Crystal; Space group; Case; Functional; Remark; Result; experimental value
ordered Ba0.5Ca0.5Sn; Pmmn, orthorhombic; -; r2SCAN; -; formation energy -0.8 eV/atom; -
Na2ZnSi2P4; P-4m2, tetragonal; -; HSE06; -; calculated band gap 0.9 eV; -
NdAgOS; P4/nmm, tetragonal; face: (0 0 1); a learned potential, on slabs that it relaxed and DFT didn't; -; "mean surface energy of the equilibrium shape, from slabs that a learned potential relaxed and DFT didn't 0.94 J/m²; share of the equilibrium shape on its main form of face, from slabs that a learned potential relaxed and DFT didn't 68 %; flatness of the equilibrium shape, from slabs that a learned potential relaxed and DFT didn't 1.14; elongation of the equilibrium shape, from slabs that a learned potential relaxed and DFT didn't 1; sphericity of the equilibrium shape, from slabs that a learned potential relaxed and DFT didn't 0.91; share of the equilibrium shape on {001}, from slabs that a learned potential relaxed and DFT didn't 3 %"; -
Ge2V2O7(11-1); C2/c, monoclinic; -; r2SCAN+U; -; surface energy 0.7 J/m2; -
Nb2VC3; P4/nmm, tetragonal; -; PBEsol; -; formation energy -0.5 eV/atom; -
BeGeN2; Pna21, orthorhombic; -; HSE06; -; calculated least direct gap 5.03 eV; BeGeN2 (Pmc21): band gap 4.9 eV (powder, diffuse reflectance)
Y5AlSi6O21; C2, monoclinic; -; PBE0; -; formation energy -3.3 eV/atom; -
SnGe6(3-1-21); R-3, rhombohedral; -; r2SCAN+rVV10; -; surface energy 1.1 J/m2; -
Ga23SbB8N32; P1, triclinic; -; HSE06; -; volume 10 Å³/atom; -
Y5TaWO12; P-1; (01-1) surface; r2SCAN; may be polar; surface energy 1.0 J/m2; -
Ni3Ge5Si; P3m1, trigonal; -; r2SCAN; -; formation energy -0.1 eV/atom; -
ordered K0.25Na1.75BaMgP2O8; P1, triclinic; Na self-interstitial (Na_i); r2SCAN; -; volume that one added Na atom takes up 45.8 Å³; -
K8Mg8IrBi7; P4mm, tetragonal; -; r2SCAN+rVV10; -; bulk modulus 24 GPa; -
Cs7In7Al2S16; P1; -; r2SCAN+rVV10; -; "density 3.96 g/cm³; energy above competing phases 19 meV/atom; cohesive energy 3.74 eV/atom"; -
MnNiSi; P-62m, hexagonal; -; r2SCAN; -; "density 6.49 g/cm³; energy above competing phases 5 meV/atom; cohesive energy 4.70 eV/atom; states at Fermi level 0.24 per eV per atom"; -
GdMoN3; C2/c; -; r2SCAN; -; "shear modulus 40 GPa; Young's modulus 101 GPa"; -
ThCN; C2/m, monoclinic; -; r2SCAN; -; volume 17 Å³/atom; -
LiScTe2(10-17); R-3m, rhombohedral; -; r2SCAN; -; surface energy 0.3 J/m2; -
SrSiBH; P3m1, trigonal; -; r2SCAN; -; calculated least direct gap 1.32 eV; -
CsCo24Ge26; Pm, monoclinic; -; r2SCAN; -; "shear modulus 34 GPa; Young's modulus 83 GPa"; -
Zn2AlVN4; Pc, monoclinic; Ag-on-Zn substitution (Ag_Zn); the study of a defect (r2SCAN, against HSE06's band edges); -; defect's formation energy in mid-gap, under the growth that favours it 3.01 eV; -
HfIrGa5; P4/mmm, tetragonal; -; r2SCAN; -; "density 10.13 g/cm³; energy above competing phases 19 meV/atom; cohesive energy 4.39 eV/atom; states at Fermi level 0.33 per eV per atom"; -
CdFe15TiGe7O32; Cm, monoclinic; -; HSE06; -; calculated band gap 1.4 eV; -
Ba2AlNbO6(012); Pmc21, orthorhombic; -; r2SCAN; perhaps lowered by a distortion; surface energy 0.8 J/m2; -
LiGdHg10Se4S8; P1, triclinic; -; r2SCAN+rVV10; the magnetic order is undecided; largest atomic moment 6.98 μB; -
Ag8Mn7PoF48; P1; -; r2SCAN; -; energy above competing phases 12 meV/atom; -
LiSn4Se8; C2/m; -; r2SCAN; -; "shear modulus 13 GPa; Young's modulus 33 GPa"; -
K2CuSbSe4; I-4; -; HSE06; -; "calculated least direct gap 1.57 eV; calculated band gap with spin-orbit coupling 1.55 eV; density 3.93 g/cm³; energy above competing phases 10 meV/atom"; -
TiNbCoNiSi2(011); Pmc21, orthorhombic; no spin; r2SCAN; -; surface energy 2.6 J/m2; -
SrLaMgFeO6; R3; neutral O vacancy; r2SCAN+rVV10; -; change of the net moment by a vacancy 1.63 μB; -
Fe7Rh2Al; P4/mmm, tetragonal; -; PBEsol; -; "largest atomic moment 2.81 μB; magnetisation 1.74 T; size of the spin polarisation at Fermi level 26 %; lead of parallel spins over the best other order 13 meV per magnetic atom"; -
K3Rh9In3Sn8; R-3m; no spin; r2SCAN+rVV10; -; "density 7.24 g/cm³; cohesive energy 4.36 eV/atom; states at Fermi level 0.696 per eV per atom"; -